First-principles data

Q: What does MS2 give for AuAg3Se2 (R32)?
A: The computed minimum direct energy gap is 1.313 eV.
In experiments on AuAg3Se2 (I4132), the band gap is 0.9 eV (powder, diffuse reflectance).